Calculated properties

optB88-vdW predicts that orthorhombic Re2V2TaSc (Imm2) has a cell volume per atom of 16.1 Å3/atom. Experimentally, unstrained Sr2TiO4 (I4/mmm) has a volume of 13.58 Å³/atom (diffraction). rigid-ion Morse (force field) gives Ruddlesden-Popper Sr2TiO4 (I4/mmm) (-1% uniaxial strain along [100]) a cell volume per atom of 13.8 Å3/atom. PET-OMat-S (machine-learned potential) predicts that trigonal Al2NP (P3m1) ((0001) plane strained biaxially by -2.4%) has a cell volume per atom of 14.7 Å3/atom. PET-OMat-S (machine-learned potential) gives cubic InCuAuCo (F-43m) ((110) plane strained biaxially by -2.4%) a cell volume per atom of 14.8 Å3/atom. PET-OMat-S (machine-learned potential) gives cubic MnTiLa2O6 (Fm-3m) a cell volume per atom of 12.6 Å3/atom. In experiments on CaO (Fm-3m), the volume is 13.92 Å³/atom (300 K, diffraction). revPBE predicts that rock-salt CaO (Fm-3m) has a cell volume per atom of 14.4 Å3/atom. When In (I4/mmm) is measured, the volume is 26.02 Å³/atom (diffraction). DFT (PBEsol) predicts that hexagonal In (P6/mmm) has a cell volume per atom of 26.5 Å3/atom. MACE-MPA-0 (machine-learned potential) predicts that orthorhombic Ni5Fe5Y2 (Amm2) has a cell volume per atom of 14.3 Å3/atom.